Simulation summary

Sr2Fe2O5 (P4/mmm) (spins alternating (100) planes) was studied in PBE, where its calculated energy gap equals 0.0 eV. As measured, Sr2Fe2O5 (Ima2) has a band gap of 2.0 eV (film, optical transmission edge).
Within LAK, BaSrRuO4 (I4mm) is found to have a calculated energy gap of 0.0 eV.